Simulation summary

[PBEsol] cubic lead titanate: volume per atom = 12.0 Å³/atom; vs lab value: PbTiO3 (P4mm): volume = 12.62 Å³/atom (298 K, diffraction)
[PBEsol] orthorhombic strontium hafnium lead oxide Sr3HfPb2O9 (Cmmm): enthalpy of formation = -2.30 eV/atom